DFT results

NpO2F2 (R-3m, no. 166) by r2SCAN+rVV10 → volume per atom 15.1 A^3/atom
MoIr3 (Pm-3m) by r2SCAN → volume per atom 14.4 A^3/atom; vs observed: MoIr3 (P63/mmc): volume 14.29 Å³/atom (diffraction)
ThTiGe3 (P63/mmc) by r2SCAN → volume per atom 19.8 A^3/atom
Be3As2 (Ia-3), no spin by r2SCAN+rVV10 → volume per atom 14.8 A^3/atom
Ag6Pd (R-3m, no. 166) by PBEsol → volume per atom 16.4 A^3/atom
MgGa2O4 (P21/c) by r2SCAN → volume per atom 12.5 A^3/atom
rock-salt YS, non-spin-polarized by r2SCAN+rVV10 → volume per atom 20.9 A^3/atom; vs observed: YS (Fm-3m): volume 20.65 Å³/atom (diffraction)
CuRb2F5 (P4/mmm, no. 123) by r2SCAN → volume per atom 18.3 A^3/atom
ZrY3N4 (Pm-3m, no. 221) by r2SCAN → volume per atom 13.9 A^3/atom
CuZn2GaSe4 (I-4) by r2SCAN+rVV10 → volume per atom 22.0 A^3/atom
NiAl15Sb12As4 (R3m) by r2SCAN+rVV10 → volume per atom 27.1 A^3/atom
Mg3ZnS4 (Pmn21) by r2SCAN → volume per atom 21.8 A^3/atom